With r2SCAN+rVV10, we obtain for α-PbO (#129) (uniaxial strain ∥ [100]: +1.6%) a V/N of 20 Å^3/atom. In the lab, unstrained PbO (P4/nmm) shows a volume of 19.83 Å³/atom (295 K, diffraction).
Calculations on AlB4N5 (I-4m2) (at 10 GPa) with PET-MAD-S 1.6 (machine-learned potential) yield a V/N of 6 Å^3/atom.
Calculations on LiIrS<sub>2</sub> (lithium iridium sulfide) (#164) with PET-OMAD-S (machine-learned potential) yield a V/N of 16 Å^3/atom.
With r²SCAN, we obtain for RhAl intermetallic (#166) a V/N of 13 Å^3/atom.
With HSE, we obtain for chalcopyrite AgFeSe2 (I-42d) a V/N of 25 Å^3/atom.
With DFT-LDA, we obtain for β-GaSe a V/N of 23 Å^3/atom. Experimentally, GaSe (P63/mmc) has a volume of 24.24 Å³/atom (diffraction).
With r²SCAN, we obtain for TaMo intermetallic (#67) a V/N of 17 Å^3/atom.
Calculations on BaGa3In (Fmm2) with PET-OMat-S (machine-learned potential) yield a V/N of 25 Å^3/atom.
With GGA-PBEsol, we obtain for HfZrO<sub>2</sub> (hafnium zirconium oxide) (#150) a V/N of 12 Å^3/atom.
Calculations on Ba<sub>3</sub>N<sub>2</sub> (barium nitride) (#167) with optB88-vdW yield a V/N of 28 Å^3/atom.
Calculations on YZn<sub>3</sub> intermetallic (#221) with r²SCAN yield a V/N of 19 Å^3/atom. When YZn3 (Pnma) is measured, the volume is 18.62 Å³/atom (diffraction).
With HSE, we obtain for HfTaNbC<sub>3</sub> (hafnium tantalum niobium carbide) (#44) (uniaxial strain ∥ [100]: -1%) a V/N of 11 Å^3/atom.